Q: What does SevenNet-0 (machine-learned potential) give for Hf2InO (space group P6_3/mmc) (remark: doubtful: it relaxed to a cell whose proportions differ from the given one's by over 8%)?
A: The bulk modulus is 164 GPa.

Q: What does SevenNet-0+D3(BJ) (machine-learned potential) give for AsSeF (space group P2_1)?
A: The bulk modulus is 10 GPa.

Task: estimate the PET-OMat-S (machine-learned potential) result for Ca2Cu3AlGe4 (space group P-4m2).
Answer: bulk modulus 74 GPa

Measurements on Nb3Al (Pm-3n) find a bulk modulus of 177 GPa (powder).
Task: estimate the DFT-PBEsol result for Nb3Al (space group P4/mmm).
Answer: bulk modulus 168 GPa

Task: estimate the EAM (force field) result for ZrTaCoNi3 (space group Cc).
Answer: bulk modulus 162 GPa

Task: estimate the DFT-PBEsol result for Ni9GeSb2 (space group P4/mmm).
Answer: bulk modulus 201 GPa

Q: What does PET-MAD-S 1.6 (machine-learned potential) give for Pt5CuP (space group P4/mmm)?
A: The bulk modulus is 209 GPa.

Q: What does MACE-MPA-0 (machine-learned potential) give for Zr4PbC2Se (space group P-6m2)?
A: The bulk modulus is 128 GPa.

Q: What does r2SCAN+D3(BJ) give for C3H3ClN2O3 (space group P2_1/m)?
A: The bulk modulus is 11 GPa.

Task: estimate the PET-OMat-S (machine-learned potential) result for W2Pd3Pt3 (space group C222).
Answer: bulk modulus 250 GPa

Q: What does DFT-PBEsol give for MgSc4Ir2 (space group R-3m)?
A: The bulk modulus is 109 GPa.

Task: estimate the PET-OMat-S (machine-learned potential) result for IrRhPt4Al8 (space group P2/m).
Answer: bulk modulus 163 GPa

Task: estimate the DFT-PBEsol result for K2NbVS4 (space group P-6m2).
Answer: bulk modulus 77 GPa

Task: estimate the DFT-PBEsol result for SrRhO6Br (space group P312).
Answer: bulk modulus 100 GPa

Q: What does SevenNet-0 (machine-learned potential) give for ScCoNiGe2 (space group I-4m2)?
A: The bulk modulus is 133 GPa.

Task: estimate the PET-OMAD-S (machine-learned potential) result for TlInSe (space group C2/m).
Answer: bulk modulus 26 GPa